Compound & Space group & Case & Functional & Remark & Result & experimental value \\
\hline
Ba$_4$Sr$_3$MgGe$_4$ & #6 & (001) in-plane biaxial strain of +2.25% & hybrid DFT (HSE06) & - & calculated band-gap energy 0.5 eV & - \\
Fe$_2$TeS$_6$ & #136 & under 15 GPa pressure & rSCAN & - & electronic DOS in a window of about ±0.4 eV centered on the Fermi energy 0.429 states/eV per atom; spin polarisation in the vicinity of the Fermi level -28.68 %; largest local spin magnetic moment μ$_{spin}$ 1.382 Bohr magnetons & - \\
Mn4GaAlN2 & P-6m2 & - & DFT (PBEsol) & - & net magnetic moment μ 0.8 μB/atom & - \\
SrMgAl$_3$ & #119 & - & DFT (PBEsol) & - & E$_{form}$ -0.2 eV atom⁻¹ & - \\
Fe$_3$Co$_4$Sn & #123 & keeping the Fe$_3$Co$_4$Ge lattice & DFT (PBEsol) & - & net magnetic moment μ 1.7 μB/atom & - \\
Ag2Cu7 & Immm & - & DFT (r2SCAN) & - & E$_{form}$ 0.1 eV atom⁻¹ & - \\
Sc6CoNi & Cmmm & - & PET-OMat-S (machine-learned potential) & - & V/N 20 A^3/atom & - \\
Ag$_2$GeS$_2$Te & #44 & +4.5% shear, axes [001] and [100] & DFT (r2SCAN) & - & calculated direct gap E$_g$,dir 0.412 eV & - \\
C$_3$H$_5$ClN$_2$S & #14 & - & r2SCAN+D3(BJ) & doubtful & directionally averaged hole effective mass (harmonic mean) 3.945 m0 & - \\
SiGe$_4$C$_3$ & #121 & (100) in-plane biaxial strain of +1.5% & HSEsol & - & calculated band-gap energy 0.9 eV & - \\
SO$_3$ (sulphur trioxide) & #14 & +2.25% shear, axes [001] and [010] & HSE06+BSE & - & E$_b$^exc of the direct-exciton ground state 2.232 eV; energy of the lowest optically active exciton 5.806 eV; photon energy at which the absorption coefficient reaches 10 μm⁻¹ 5.662 eV; 589 nm reflectivity 6.724 %; optical constant n at 589 nm 1.700 & - \\
La$_2$TaNbO$_8$ & #5 & (100) in-plane biaxial strain of +0.8% & DFT (r2SCAN) & - & elastic strain energy 0.681 meV atom⁻¹; mean biaxial stress (tension positive) 1.213 GPa & - \\
Sc$_4$BiTe$_3$ & #47 & keeping the Sc$_4$BiSe$_3$ lattice & DFT (r2SCAN) & - & mean nearest-neighbor separation 2.800 angstrom; avg. NN distance at the Te site (6 neighbors) 2.806 angstrom & - \\
CoWF$_6$ & #148 & - & DFT (r2SCAN) & - & V/N 13 A^3/atom & - \\
PdTiNi$_2$Ge$_2$ & #187 & keeping the PdCoNi$_2$Ge$_2$ lattice & rVV10 & - & electronic DOS in a window of about ±0.2 eV centered on the Fermi energy 0.698 states/eV per atom & - \\
Sc$_2$GaAlN$_4$ & #82 & uniaxial strain ∥ [110]: -3% & DFT (r2SCAN) & - & lowest optical phonon frequency at Γ (imaginary shown as negative) 216.9 cm-1; mean high-frequency relative permittivity 5.696; directionally averaged long-wavelength refractive index 2.387 & - \\
Ti$_2$NbCu$_{12}$ & #87 & under 5 GPa pressure & r2SCAN+SOC & - & electronic DOS in a window of about ±0.4 eV centered on the Fermi energy 0.524 states/eV per atom & - \\
Ag$_2$GaAsSe$_4$ & #82 & - & PET-OMat-S+D3(BJ) (machine-learned potential) & - & E$_{form}$ -0.1 eV atom⁻¹ & - \\
BaSnScNbO6 & R3m & - & DFT (r2SCAN) & - & mass density 5.814 g/cc; mean nearest-neighbor separation 2.114 angstrom; cell parameter a 5.784 angstrom; c-axis lattice parameter 14.49 angstrom; avg. NN distance at the Sn site (12 neighbors) 2.873 angstrom & - \\
CoAgAl$_2$ & #225 & - & DFT (PBEsol) & - & calculated band-gap energy 0.0 eV & - \\
Ag$_9$Pt & #47 & - & PET-MAD-S 1.6 (machine-learned potential) & - & lowest optical phonon frequency at Γ (imaginary shown as negative) 26.31 cm-1 & - \\
Mn4Co3Pd & P4/mmm & - & hybrid DFT (HSE06) & - & electronic DOS in a window of about ±0.2 eV centered on the Fermi energy 0.547 states/eV per atom; spin polarisation in the vicinity of the Fermi level -61.80 %; largest local spin magnetic moment μ$_{spin}$ 3.880 Bohr magnetons & - \\
B-tantala & - & - & evGW@r2SCAN & - & calculated band-gap energy 5.3 eV & Ta2O5 (Amm2): band gap 4.0 eV (powder, diffuse reflectance) \\
Ca4AgTiN2 & Amm2 & on the lattice of Ca4AgSnN2 & DFT-LDA & - & electronic DOS in a window of about ±0.2 eV centered on the Fermi energy 0.588 states/eV per atom; spin polarisation in the vicinity of the Fermi level 38.72 %; largest local spin magnetic moment μ$_{spin}$ 2.103 Bohr magnetons & - \\
BaSr$_2$Ti$_3$O$_9$ & #123 & - & DFT (PBEsol) & without LO-TO splitting & highest phonon wavenumber at q = 0 (without LO–TO splitting) 766 cm-1 & - \\
Hf$_2$W$_3$Ni & #5 & under 8 GPa pressure & DFT (r2SCAN) & - & cell parameter a 5.346 angstrom; cell length b 8.242 angstrom; c-axis lattice parameter 5.136 angstrom; mass density 16.42 g/cc; mean nearest-neighbor separation 2.656 angstrom; avg. NN distance at the Hf site (12 neighbors) 2.885 angstrom & - \\
CaCu$_3$Si$_2$ & #194 & - & SevenNet-0 (machine-learned potential) & - & V/N 16 A^3/atom & - \\
HfPtS$_4$ & #164 & - & r2SCAN+D3(BJ) & - & E$_{form}$ -1.2 eV atom⁻¹ & - \\
Fe$_3$Ni & #65 & - & WC & doubtful: it includes the strain energy of another functional's geometry & ΔE relative to R$\bar{3}$m -4.99 meV atom⁻¹ & - \\
InGaMgO$_4$ & #160 & (0001) in-plane biaxial strain of +0.8% & DFT-LDA & - & V/N 11 A^3/atom & - \\
VW3S2Se6 & P-6m2 & - & PBEsol+DMFT & - & largest persistent d-electron local moment in the paramagnet 0.564 Bohr magnetons; largest instantaneous d-electron local moment 1.870 Bohr magnetons; mass enhancement factor 1.540 & - \\
CdZn$_3$Se$_3$Te & #160 & - & GLLB-SC & - & calculated band-gap energy 1.5 eV & - \\